Computed values

* Na2LiI3Br6 in C2/m: PET-OMat-S (machine-learned potential) volume 37 Å^3/atom
* SrLaAgGe in F-43m: DFT-PBEsol shear modulus (VRH average) 26.46 GPa, Young's modulus (Voigt–Reuss–Hill average) 67.98 GPa, elastic stiffness coefficient c11 84.35 GPa, elastic stiffness coefficient c12 36.74 GPa, elastic stiffness coefficient c44 28.39 GPa, Poisson's ratio (Voigt–Reuss–Hill average) 0.285
* RbAlBrCl5 in P1: DFT-r2SCAN heat of formation -1.6 eV/atom
* SrFeCoP2 in I-4m2: HSE12s calculated band gap 0.0 eV
* WMo3S8 in P-6m2: DFT (LDA) lowest q = 0 optical phonon frequency ν_opt (minus sign if imaginary) 21.53 cm^-1
* MgZnCd2TeSe3 in Cm: DFT-HSE06 calculated band gap 1.7 eV
* InAl2GaP2Bi2 in Amm2: DFT-PBEsol longitudinal sound speed in the polycrystalline material 4.026 km s⁻¹, shear sound speed (polycrystalline) 2.164 km s⁻¹, Debye temperature Θ_D from the average sound velocity 240.2 K
* Mg2B in P-3m1: DFT-PBEsol (remark: without LO-TO splitting) highest Γ-point phonon frequency 720 cm^-1
* RhSn2 in Fm-3m, biaxially strained by +2% in the (001) plane: N12 volume 21 Å^3/atom; vs observed: unstrained RhSn2 (I4/mcm): volume = 19.25 Å³/atom (diffraction)
* In4GeBi2S in I-42m: DFT-PBEsol elastic stiffness coefficient c44 19.04 GPa, Poisson's ratio (Voigt–Reuss–Hill average) 0.331, longitudinal sound speed in the polycrystalline material 3.136 km s⁻¹, shear sound speed (polycrystalline) 1.576 km s⁻¹, Debye temperature Θ_D from the average sound velocity 164.9 K
* I2Cl in P1: DD-r²SCANH calculated band gap 2.7 eV
* Sc2IrNi3 in R-3m: DFT-r2SCAN volume 14 Å^3/atom
* LiPtIn2 in Fm-3m: PET-OMAD-S (machine-learned potential) shear modulus (VRH average) 27.57 GPa, Young's modulus (Voigt–Reuss–Hill average) 75.36 GPa, elastic stiffness coefficient c11 105.6 GPa, elastic stiffness coefficient c12 88.54 GPa, elastic stiffness coefficient c44 57.12 GPa, Poisson's ratio (Voigt–Reuss–Hill average) 0.367
* AuAlTe2 in R-3m: DFT-PBEsol (remark: without LO-TO splitting) highest Γ-point phonon frequency 305 cm^-1
* ScPt2Ag in I4/mmm, lattice parameters set to ScPt2Zn values: DFT-r2SCAN 300 K lattice-scattering resistivity in the basal plane 8.039 μΩ·cm, phonon resistivity ρ_ph parallel to c at T = 300 K 5.577 μΩ·cm, electron-phonon coupling parameter 0.151, electron mean free path (EMFP) at 300 K 22.79 nm
* Hf2IrPd in I4/mmm: DFT-PBEsol lowest q = 0 optical phonon frequency ν_opt (minus sign if imaginary) 67.97 cm^-1
* MoMnIrSi in Imm2: DFT-r2SCAN (remark: doubtful) volume 13 Å^3/atom
* TiSi in Fm-3m: DFT-r2SCAN unit-cell edge length a 5.089 Å, density ρ 3.828 g/cm3, average distance from each atom to its closest neighbor 2.544 Å, Si–neighbour distance averaged over the 6 closest atoms 2.544 Å; vs observed: TiSi (FeB type, Pnma): density = 4.34 g/cm³
* AgAuSn in R-3m: AM05 (remark: doubtful: it includes the strain energy of another functional's geometry) heat of formation -0.1 eV/atom
* HfZrSi in Ima2: PET-OMat-S (machine-learned potential) bulk modulus K 129 GPa
* Sr2Sn in Fm-3m: HLE16 effective mass of electrons 0.94 mₑ
* Zr2InN in P63/mmc, uniaxial strain ∥ [0001]: +0.75%: DFT-HSE06 electronic density of states near the Fermi level (within about 0.2 eV) 0.334 states/eV per atom, energy difference ΔE with respect to the unstrained lattice 0.583 meV per atom, tension-positive uniaxial stress 1.267 GPa
* Ba2CaWO6 in C2/m, uniaxial strain ∥ [001]: +1%: DD-r²SCANH calculated direct band gap 5.294 eV; vs observed: unstrained Ba2CaWO6 (I4/m): optical gap = 3.6 eV (at room temperature, from the onset of optical absorption)
* CuRh3 in P4/mmm, lattice parameters set to IrRh3 values: DFT-HSE06 electronic density of states near the Fermi level (within about 0.2 eV) 0.736 states/eV per atom, average band velocity magnitude at E_F 4.976 10⁵ m/s
* Ni4SnSiO8 in F-43m, at 4 GPa: DFT-r2SCAN volume 10 Å^3/atom
* FeCr2S4 in C2/m: DFT-r2SCAN electronic density of states near the Fermi level (within about 0.2 eV) 0.598 states/eV per atom
* TiTaNb2W4 in C2/m: DFT-r2SCAN electron-phonon coupling parameter 0.619, electron mean free path (EMFP) at 300 K 4.984 nm
* TiPtCu2 in P4/mmm: SCAN volume 13 Å^3/atom
* Ca3In2Al in Cmmm: r²SCAN+rVV10 volume 27 Å^3/atom
* Ga2Se2Te in R-3m, biaxially strained by +1% in the (0001) plane: DFT (LDA) volume 22 Å^3/atom; vs observed: unstrained Ga2Se2Te (I41md): volume = 28.26 Å³/atom (diffraction)
* ZnGa2SiAs4 in I-42m, biaxially strained by +1% in the (100) plane: HISS lowest q = 0 optical phonon frequency ν_opt (minus sign if imaginary) 89.21 cm^-1
* MgCd4S2Se3 in R3m, uniaxial strain ∥ [0001]: -3%: DFT (LDA) volume 26 Å^3/atom